rock-salt ZrN, at 16 GPa by DFT-r2SCAN => V/N 11.4 Å³ per atom [expt.: ZrN (Fm-3m) at ambient pressure: volume = 11.99 Å³/atom (diffraction)]
Al1 B1 Ga2 N4 (space group P-42m, tetragonal), +2.25% biaxial strain in the (001) plane by PET-OMat-S+D3(BJ) (machine-learned potential) => V/N 9.9 Å³ per atom
ordered CuI0.75Cl0.25 (space group P-43m, cubic) by DFT-PBE => V/N 26.3 Å³ per atom
KZnP (space group P63/mmc) by PET-OMAD-S (machine-learned potential) => V/N 23.7 Å³ per atom [expt.: volume = 24.48 Å³/atom (diffraction)]